Computed values

Calculations on a freestanding sheet of TlGaSSe (P3m1) (number of layers: 3) with SevenNet-0+D3(BJ) (machine-learned potential) yield a cleavage energy E_cl of 0.43 J/m2. Calculations on a neutral La vacancy in LaPt4In (I-4m2) ((001) biaxial strain ε = +1%, 24-atom cell, relative to the pure elements) with PBEsol yield a defect formation enthalpy ΔH_f of 3.60 eV. With SCAN, we obtain for the (10-11) surface of As3P (R-3m) (5.4 Å film) (remark: doubtful: it includes the strain energy of another functional's geometry) a surface energy per unit area of 0.23 J/m2. Calculations on Br incorporated on the I sublattice in antimony selenoiodide (Pnma) (1 out of 8) with HSE06@PBE yield a computed largest energy gap near the Fermi level of 1.919 eV and a computed electronic gap between occupied and empty levels of 1.919 eV. As measured, undoped SbSeI (Pnma) has a band gap of 1.7 eV (single crystal, indirect). With PBEsol, we obtain for the (0001) surface of Ni2In3 (P-3m1) (16.1 Å film) a density of electronic states g(E) within roughly 0.2 eV on either side of the Fermi level of 0.401 states/eV per atom. Calculations on ordered MoS1.5Se0.5 (Pm) with r2SCAN+D3(BJ) yield a directionally averaged hole effective mass (harmonic mean) of 0.774 m₀. With PBEsol, we obtain for the (100) surface of Sc3In2N5 (C2/m) (18.6 Å film) a surface energy per unit area of 2.92 J/m2. With PBEsol, we obtain for cubic silver oxide (Pn-3m) a lattice parameter a of 4.704 angstrom, a D_calc of 7.396 g/cm^3, an average distance from each atom to its closest neighbor of 2.037 angstrom and a minimum atomic pair distance r_min of 2.037 angstrom. In experiments on it, a = 4.72 Å (cuprite) and the density is 7.2 g/cm³ (cubic, 298 K). Calculations on O incorporated on the N sublattice (next to 1 Ga and 3 In) in ordered Ga0.5In0.5N (P3m1) (25% O doping) with PBEsol yield a lattice parameter a of 3.328 angstrom, a c of 5.683 angstrom, a doped-site bond distance d_avg, averaged over the 4 nearest neighbours of 2.155 angstrom and a ΔV_atom/V_atom of 1.748 %. With r2SCAN, we obtain for rhombohedral BiFeO3 (R3c) a lattice parameter a of 5.578 angstrom and a c of 13.87 angstrom. When it is measured, a = 5.58, c = 13.857 Å (powder X-ray diffraction). With PBE, we obtain for B2 ZrOs(1 1 0) surface (t_film = 13.9 Å) a surface energy per unit area of 2.33 J/m2. With PBEsol, we obtain for C incorporated on the N sublattice (next to 4 In, 1 Sc and 1 Y) in ordered YSc0.5In0.5N2 (P4mm) (1 out of 16) (remark: doubtful) a net spin magnetisation per cell of 0.473 μB and a highest spin magnetic moment among all atomic sites of 0.120 μB.